Calculated properties

When the (010) surface of Ga₂AlAs₃ (space group No. 44) (6.0 Å film) is calculated with HSE06@PBE, the calculated lowest direct band-gap energy E_dir is 1.397 eV.

We ran DFT-HSE06 on Cs₂AgGaCl₆ (space group No. 164) and found that its calculated lowest direct band-gap energy E_dir is 3.827 eV.

When ZnO (F-43m) is measured, the band gap is 3.27 eV (zinc blende). We ran HSE06@PBE on B3 ZnO and found that its calculated lowest direct band-gap energy E_dir is 2.357 eV.

Measurements on CaF2 (Fm-3m) find a smallest direct gap of 12.1 eV (far-UV reflectance). When CaF₂ (space group No. 225) is calculated with DFT-HSE06, the calculated lowest direct band-gap energy E_dir is 9.762 eV.